## YRhZn4 (F-43m)
HLE17 results
remark: doubtful: the gap is so narrow that the bands may be crossed or inverted
calculated smallest direct gap: 0.455 eV

## Ta3Pd2 (I4/mmm)
r²SCAN results
energy of formation: -0.31 eV/atom

## NbMo2Te6 (P-6m2)
vdW-DF3-opt1 results
density of states within about 0.2 eV of the Fermi level: 0.398 states/eV per atom

## FePt3 (I4/mmm), -1.5% biaxial strain in the (001) plane
PBEsol results
volume: 14.1 Å³/atom
measured: unstrained FePt3 (Pm-3m): volume = 14.42 Å³/atom (diffraction)

## C10H8N2S2 (P2_1/c)
r²SCAN+D3(BJ) results
volume: 10.6 Å³/atom
measured: volume = 10.94 Å³/atom (153 K, diffraction)

## Sc2Cr2CSi2 (C2/m), external pressure of 8 GPa
MACE-MPA-0 (machine-learned potential) results
volume: 13.6 Å³/atom

## Cs2Sr2PAs (P4mm)
PET-OMAD-S (machine-learned potential) results
volume: 38.6 Å³/atom

## MnCu2Ga (P4/mmm)
mTASK results
density of states within about 0.4 eV of the Fermi level: 0.284 states/eV per atom
largest spin moment on one atom: 3.880 μB

## IrC4N2H4Br2 (Cmmm)
rVV10 results
lowest optical phonon at the zone centre (negative if imaginary): 48.96 cm⁻¹

## SbTeSe4 (P2/m)
OFR2 results
remark: doubtful: it includes the strain energy of another functional's geometry
energy relative to the C2/c order: -0.415 meV/atom

## Y3PtLi2 (P-3m1), on the lattice of Y3PtZn2
TASK results
calculated band gap: 0.00 eV

## C6H10Cl4N4Pt (P-1), external pressure of 1.5 GPa
HSE06+D3 results
volume: 11.6 Å³/atom
measured: C6H10Cl4N4Pt (P-1) at ambient pressure: volume = 12.77 Å³/atom (293 K, diffraction)

## MgAl2O4 spinel (Fd-3m)
r²SCAN+D3(BJ) results
reflectance at 589 nm: 6.500 %
refractive index at 589 nm: 1.684
extinction coefficient at 589 nm: 0.000
refractive index at 193 nm: 1.990
extinction coefficient at 193 nm: 0.068
measured: refractive index = 1.718 (spinel, at 589 nm)

## PdPt3Si4 (P-1)
HSE06 results
volume: 14.8 Å³/atom

## W2Mo2Se3Te5 (Cm), external pressure of 2 GPa
rev-vdW-DF2 results
remark: doubtful
mean electron mass: 0.47 m_e

## Mg2Ga2O5 (P6_3/mmc)
PBEsol results
shear modulus (Hill average): 45.50 GPa
Young's modulus (Hill average): 124.7 GPa
elastic constant C11: 228.5 GPa
elastic constant C12: 163.8 GPa
elastic constant C13: 100.4 GPa